## Ni2TiSn (space group Fm-3m)
DFT (r2SCAN) results
energy of formation: -0.4 eV per atom
expt.: formation enthalpy = -187 kJ/mol, or -0.485 eV/atom (298 K, direct reaction calorimetry)

## CuFeSe2 (space group P-42m, no. 111)
revTPSS results
volume: 20 Å³ per atom
expt.: CuFeSe2 (P-42c): volume = 21.12 Å³/atom (diffraction)

## zinc-blende ZnSe (space group F-43m)
PET-MAD, harmonic, on a structure that the potential relaxed and DFT didn't results
remark: without LO-TO splitting
top optical phonon: 208 cm⁻¹
expt.: highest zone-centre phonon = 207 cm⁻¹ (zincblende, Raman scattering)

## scheelite-type EuWO4
PBE0 results
volume: 15 Å³ per atom